Computed values

With LAK, we obtain for diplatinum silicide (Pt2Si) in P63/mmc (at 3 GPa) an electronic density of states near the Fermi level (within about 0.2 eV) of 0.399 states/eV per atom.
Calculations on ordered W0.25Mo0.75S0.25Te1.75 in Pm (+6.75% shear strain between [010] and [001]) with rev-vdW-DF2 yield an electronic density of states near the Fermi level (within about 0.4 eV) of 0.346 states/eV per atom, a strain energy Es of 7.720 meV per atom and a shear stress of 1.208 GPa.
With DFT (PBE), we obtain for yttrium scandium indium nitride (YSc2InN4) in Pmm2 a conduction-band effective mass of 0.27 m0.
Calculations on PtPdZn2 intermetallic in Pmmm (+1% biaxial strain in the (001) plane) with PET-OMAD-S (machine-learned potential) yield a strain energy Es of 2.311 meV per atom and a mean biaxial stress (tension positive) of 2.662 GPa.
With DFT (LDA), we obtain for lead zirconium hafnium oxide (Pb3ZrHf2O9) in P4/mmm (at 2.5 GPa) a calculated bandgap of 2.4 eV.
Calculations on PbSiC2 in R3m with GW (G0W0@PBE) yield a calculated direct gap Eg,dir of 1.488 eV.
With GFN1-xTB (tight binding), we obtain for Ge3C in P-4m2 (+2% uniaxial strain along [100]) an atomic volume of 18 Å³ per atom.
With SevenNet-l3i5 (machine-learned potential), we obtain for manganese copper nitride (MnCu3N) in P4/mmm (remark: not the ground state) a heat of formation of 0.1 eV atom⁻¹.
Calculations on Eu5Si2Sb2 in Cmce with PBE+U yield a maximum local spin moment of 6.790 μ_B.
With PET-MAD-S 1.6+D3(BJ) (machine-learned potential), we obtain for SiZrO4 in P21 an atomic volume of 10 Å³ per atom. In experiments on SiZrO4 (I41/amd), the volume is 10.99 Å³/atom (diffraction).
With optB88-vdW, we obtain for titanium chromium aluminum nitride (Ti2Cr2AlN3) in P63mc (-1.5% biaxial strain in the (0001) plane) an electronic density of states near the Fermi level (within about 0.4 eV) of 0.501 states/eV per atom.
Calculations on CoNiSn8 intermetallic in C222 with DFT (PBE) yield a calculated bandgap of 0.0 eV.